DFT results

With MACE-MPA-0 (machine-learned potential), we obtain for neutral Va_{W} in tungsten hemiboride [#140] (tungsten-rich, 24 atoms/cell) a formation energy of 2.94 eV.

Calculations on neutral Zn_{Mg} (site 2 of 2) in Mg₄O₅Zn [#12] (30-atom supercell, referenced to the pure elements) with LDA (remark: doubtful: it includes the strain energy of another functional's geometry) yield a formation energy of 2.61 eV.

Calculations on the AsGa₂P(100) surface [#31] (3.9-Å-thick slab) with PBEsol yield a valence band maximum below the vacuum level of 5.40 eV.

Calculations on Sb_{Se} in Janus SSeSn [#156] (1-in-9 doping, with +0.75% equibiaxial strain parallel to (0001)) with HSE03 (remark: doubtful) yield a total spin moment per cell of 1 Bohr magnetons.

Calculations on the GeSi₅(100) surface [#44] (d_slab = 7.8 Å, hydrogen termination) with HSEsol yield an electron affinity of 3.32 eV.

Calculations on P_{Ge} in CGeSi₂ [#115] (1 of 8 replaced) with PBE (remark: doubtful: it includes the strain energy of another functional's geometry) yield an energy of substitution of -0.55 eV.

Calculations on a neutral Te-on-Sb antisite (site 2 of 2) in GeGa2Sb2Te7 [P3m1] (36-atom cell) with LDA yield an average DOS within approximately ±0.4 eV of the Fermi level of 0.368 states/eV per atom.

With PBE, we obtain for the C₂NbTa(112̄0) surface [#187] (9.0-Å-thick slab) a work function of 3.95 eV.

With PBE, we obtain for neutral Va_{Al} (6-fold site) in Al₂InN₅Sc₂ [#8] (30-atom supercell, referenced to the pure elements) a formation energy of 6.91 eV.

With WC, we obtain for a (0001) surface slab of cobalt metal (about 14 Å thick, with palladium in place of the outermost cobalt) an average DOS within approximately ±0.2 eV of the Fermi level of 0.965 states/eV per atom, a spin polarisation near the Fermi level of -61.46 % and a largest single-site spin moment (m_max) of 1.763 Bohr magnetons.

With PBE, we obtain for a neutral Sb vacancy in InGa2As2Sb [P3m1] (24-atom cell) an average DOS within approximately ±0.4 eV of the Fermi level of 0.106 states/eV per atom.

With PBEsol, we obtain for the HfSi₂Ti(100) surface [#31] (3.7-Å-thick slab) an average DOS within approximately ±0.2 eV of the Fermi level of 0.719 states/eV per atom.

With PET-OMat-S (machine-learned potential), we obtain for B₂Fe₃Mn [#42] (remark: without LO-TO splitting) a highest Γ-point phonon frequency of 563 cm-1.

Calculations on a sheet of MnBiSbTe4 [R3m] (1 layer) with PBE yield a largest single-site spin moment (m_max) of 4.255 Bohr magnetons.

With PBE+D3(BJ), we obtain for a 2D sheet of HfSSe [#11] (layer count 3) an electron affinity of 5.13 eV.

Calculations on TiV4Si3 [I4/mcm] with PBE yield a unit-cell parameter a of 9.540 Å, a c-axis lattice parameter of 4.719 Å, a calculated density of 5.195 g/cm^3, an average nearest-neighbor distance of 2.467 Å and a minimum nearest-neighbour distance of 2.360 Å.

Calculations on Ge₂Mg₄N₈SiSn [#1] with LDA yield a formation energy per atom of -1.08 eV atom⁻¹.

Calculations on the NaCl-type lanthanum monoselenide(001) surface (9.2-Å-thick slab) with PBE yield an average DOS within approximately ±0.2 eV of the Fermi level of 0.454 states/eV per atom.

Calculations on the Fe₂Si₂Zr(100) surface [#139] (7.6-Å-thick slab) with PET-OMat-S (machine-learned potential) yield an E_surf of 2.46 J/m^2.

Calculations on C₃Hf₂V [#71] with optB88-vdW yield an average DOS within approximately ±0.4 eV of the Fermi level of 0.345 states/eV per atom.

Calculations on O₅PtSe₂ [#15] with rVV10 yield a volume of 14.9 Å^3/atom.

With PBE, we obtain for AsMoP₃W [#8] a unit-cell parameter a of 8.681 Å, a lattice parameter b of 3.220 Å, a c-axis lattice parameter of 7.564 Å and an angle β between the conventional lattice vectors a and c of 118.6 degrees.

With HSE06@PBE, we obtain for the 4H-carborundum(101̄0) surface [#186] (d_slab = 5.4 Å, hydrogen termination) an electron affinity of 1.52 eV.

Calculations on the AlGaInP₃(010) surface [#8] (6.0-Å-thick slab) with WC yield an electron affinity of 4.75 eV.

With r2SCAN+D3(BJ)-ATM, we obtain for aluminum orthotantalate [#12] a formation energy per atom of -3.21 eV atom⁻¹.

With r2SCAN+D3(BJ), we obtain for a 2D sheet of tungsten(VI) sulfide [#130] (1-layer slab) a valence band maximum below the vacuum level of 5.96 eV.

Calculations on Zn_{Mg} in Al₄Mg [#2] (1 of 7 replaced) with PBEsol yield a unit-cell parameter a of 2.882 Å, a lattice parameter b of 5.000 Å, a c-axis lattice parameter of 6.477 Å, an average distance from the dopant site to its 12 nearest neighbors of 2.868 Å and a relative variation of the volume per atom of -1.223 %.

With HSE06@PBE, we obtain for disodium sulfate-V a theoretical Eg (direct) of 7.011 eV.

With LDA, we obtain for a 2D sheet of MoSSe [#8] (1-layer slab) a theoretical E_gap of 1.67 eV. Measurements on MoSSe (Janus 1H monolayer, P3m1) find an optical gap of 1.75 eV (monolayer, 77 K, photoluminescence).

Calculations on the (010) surface of HfTiO4 [P21212] (10.2 Å film) with revPBE yield a theoretical E_gap of 2.92 eV. As measured, HfTiO4 (orthorhombic, Pbcn) has an optical gap of 3.42 eV (nanostructure, nanocrystalline sputtered film, allowed indirect transition, optical transmission).

With PBE, we obtain for the PtSi₂Ti(010) surface [#26] (9.4-Å-thick slab) an average DOS within approximately ±0.2 eV of the Fermi level of 0.572 states/eV per atom.

With LDA, we obtain for K2AgInBr6 [Fm-3m] a volume of 30.6 Å^3/atom.